Within PET-OMAD-S (machine-learned potential), kesterite-type CuLi₂PS₄ (remark: without LO-TO splitting) is found to have a highest-frequency Γ mode without LO–TO splitting of 506 cm-1.
As measured, PtS2 (P-3m1) has a highest zone-centre phonon of 343 cm⁻¹ (film, Raman). 1T-platinum disulfide ((10-10) in-plane biaxial strain of +1.5%) was studied in optB88-vdW (remark: without LO-TO splitting), where its highest-frequency Γ mode without LO–TO splitting equals 326 cm-1.
tetragonal W₃Al₂Ta (space group P4/mmm) was studied in PET-OMat-S (machine-learned potential), where its formation energy per atom equals 0.09 eV/atom.
tetragonal AgCuB₂S₄ (space group I-4) was studied in r²SCAN, where its bulk modulus B_0 equals 110 GPa.